compound & symmetry & case & theory & average volume per atom [A^3/atom] & measured \\
\hline
Eu2Zn5Sb & Cmcm & - & PBE+U & 22 & - \\
Bi2Sb2Se3Te3 & R3m & -2% (0001) biaxial strain & PBE+D4 & 30 & - \\
YNb & Pm-3m & - & PET-OMAD-S (machine-learned potential) & 22 & - \\
Zn2STe & R3m & -0.8% (0001) biaxial strain & PBEsol & 23 & - \\
VNbC2 & R-3m & - & PET-OMAD-S (machine-learned potential) & 10 & - \\
Ti3WSi8 & Cm & - & PET-OMat-S (machine-learned potential) & 14 & - \\
Si2CGe & Pm & - & PET-OMat-S (machine-learned potential) & 16 & - \\
PtPd3Ni2Si3 & Amm2 & under uniaxial strain of -1% in the [001] direction & PET-OMAD-S (machine-learned potential) & 13 & - \\
HfZrNi2Sn2 & R3m & - & MACE-MPA-0 (machine-learned potential) & 19 & - \\
CdGeNP & P3m1 & at a pressure of 2 GPa & PBE & 18 & - \\
HgBa2Ca2Cu3O8 & P4/mmm & under uniaxial strain of +2.4% in the [100] direction & r2SCAN & 15 & - \\
Ga3AlN3P & Cm & -1% uniaxial strain along [001] & PET-MAD-S 1.6 (machine-learned potential) & 13 & - \\
TaMo3 & Immm & - & SevenNet-l3i5 (machine-learned potential) & 16 & - \\
AlBN2 & P3m1 & - & RPBE & 8 & - \\
rocksalt cadmium(II) sulfide & - & - & PBEsol & 20 & CdS (F-43m): volume 24.81 Å³/atom (diffraction) \\
Ag5CuGaSn & Pmm2 & under uniaxial strain of +0.75% in the [100] direction & PBE & 18 & - \\
CoNiSi4 & C2/m & under uniaxial strain of -1.5% in the [001] direction & GFN1-xTB (tight binding) & 14 & - \\
Cu2InAlO4 & P-3m1 & - & WC & 12 & - \\
LiInO2 & P-6m2 & - & PBEsol & 12 & - \\
InAuO & P4/mmm & - & WC & 17 & - \\
cubic titanium(IV) sulfide & - & +1.5% (001) biaxial strain & PBEsol & 19 & unstrained TiS2 (C2/m): volume 39.12 Å³/atom (diffraction) \\
CoPd & Cmmm & - & PBEsol & 13 & - \\
GeSe2 (germanium(IV) selenide) & P-3m1 & - & rev-vdW-DF2 & 23 & - \\
CaCu5 & P6/mmm & - & PBEsol & 15 & - \\
MgZn2O3 & Cm & +1% biaxial strain in the (001) plane & PET-OMat-S (machine-learned potential) & 12 & - \\
KO (dipotassium peroxide) & P-62m & - & PBEsol+D3 & 17 & KO (Cmce): volume 19.10 Å³/atom (diffraction) \\
SiIn & I-4m2 & - & WC & 21 & - \\
Co3NiSi8 & I4/mmm & under uniaxial strain of +1.5% in the [110] direction & GFN1-xTB (tight binding) & 14 & - \\
Al3PAsSb & P3m1 & - & PET-OMAD-S (machine-learned potential) & 24 & - \\
SnSiO4 & I-4 & - & SevenNet-0 (machine-learned potential) & 19 & - \\
Tm3Ni6Al2 & Im-3m & - & PBE & 16 & - \\
2H-carborundum & - & +0.75% (0001) biaxial strain & Vashishta (force field) & 10 & unstrained SiC (P63mc): volume 10.34 Å³/atom (diffraction) \\